## ZnPdV2O6 (P1)
r2SCAN+U results
volume: 10.8 Å³ per atom

## gallium monoselenide (C2/m)
vdW-DF-cx results
volume: 23.5 Å³ per atom
measured: GaSe (P63/mmc): volume = 24.13 Å³/atom (diffraction)